Na4(SeO4)2·3H2O (Fdd2): calculated and measured properties

Volume. Calculations give 11.09 Å³/atom with DFT-r2SCAN. Measurements give 11.15 Å³/atom (100 K, diffraction).